## InAu₂Ba₂ in Immm, #71
r²SCAN results
density of states within about 0.2 eV of the Fermi level: 0.644 states/eV per atom
Drude plasma energy (mean over directions): 3.581 eV
resistivity times mean free path, ρλ (mean over directions): 20.02 10⁻¹⁶ Ω m²

## InYLiCa in F4̄3m, #216, at the lattice parameters of CaLiScIn
PBEsol results
density of states within about 0.2 eV of the Fermi level: 0.638 states/eV per atom
mean Fermi velocity: 3.507 10⁵ m/s

## V₃NbC₄ in Pm3̄m, #221
PET-OMAD-S (machine-learned potential) results
energy of formation: -0.5 eV/atom

## Bi₂Te₃ (dibismuth tritelluride) in C2/m, #12
MACE-MPA-0+D3(BJ) (machine-learned potential) results
volume: 34 Å³/atom
expt.: Bi2Te3 (R-3m): volume 33.87 Å³/atom (diffraction)